Calculated properties

- (10-10) Ti6ZnSn surface (space group P-6m2): PBEsol surface energy 1.89 J/m²
- tricopper silicide (space group P6_3/mmc), compare: mixture: BEEF-vdW formation energy in BEEF-vdW -0.025 eV per atom, spread of the formation energy over BEEF-vdW's ensemble 0.112 eV per atom, spread of the energy above the mixture of its competing phases 27 meV per atom, share of the ensemble in which it lies below the mixture of its competing phases 22 %; vs experiment: Cu3Si (phase not stated): formation enthalpy = -13.6 kJ/mol
- (112) Sm3Pd7Ga4 surface (space group Immm): r2SCAN (remark: on (112), C next to Sm, H to Pd and Sm) barrier to splitting gaseous CH4 in r2SCAN 1.003 eV, barrier to splitting adsorbed CH4 in r2SCAN 1.28 eV, transition-state energy for splitting CH4 in r2SCAN 1.00 eV, energy of CH4's fragments side by side in r2SCAN 0.54 eV
- CdNi2TeO6 (space group R3): HSE06 computed least direct gap 2.94 eV, computed band gap with spin-orbit coupling 2.81 eV
- (110) Pd2Cu3 surface (space group P4/mmm): the study of adsorption in HSE06 (starting from r2SCAN's structures) adsorption energy of H by HSE06 -0.56 eV, adsorption energy of CO by HSE06 -1.569 eV, adsorption energy of H less that of CO by HSE06 1.00 eV
- Y7In3N2 (space group I4/mmm): r2SCAN+rVV10 volume 23.9 Å³ per atom
- RbNdTe2 (space group R-3m): r2SCAN+rVV10 (remark: 4f moments left out) magnetic moment 0.00 μB per atom
- Sr2Cu2CoO2S2 (space group I4/mmm): r2SCAN shear modulus 45 GPa, Young's modulus 115 GPa
- Ca2PbO4 (space group Pbam): HSE06 computed band gap 2.78 eV; vs experiment: band gap = 2.94 eV (orthorhombic, powder)
- SrV2O5 (space group Pmmn): r2SCAN+rVV10 electron effective mass 3.16 electron masses
- AuCd5 (space group P-62m), no spin: r2SCAN formation energy -0.08 eV per atom
- cubic trimagnesium dinitride: r2SCAN magnetic moment 0.00 μB per atom
- ZnRuO4 (space group P2/c), Fe_i: r2SCAN (remark: may include the filling of a band) binding energy of one added Fe atom 3.46 eV
- TiNiIr2 (space group P4/mmm): r2SCAN volume 13.4 Å³ per atom
- (100) cadmium diarsenide surface (space group I4_122): r2SCAN+rVV10 semilocal ionisation energy 5.35 eV, semilocal electron affinity 4.73 eV
- BaGeTeO6 (space group P-6c2), V_O^{0}: HSE06 change of the net moment by a vacancy 0.00 μB